Formula	Symmetry	experimental value	Functional	Result
Sc₁₇CO₆N₁₀	C2/m	-	PBEsol	volume per atom 11 Å³/atom
L12 Sn₃La	-	Young's modulus = 64 GPa (nanoindentation)	r2SCAN+rVV10	modulus of elasticity in shear 27 GPa; Young's modulus 71 GPa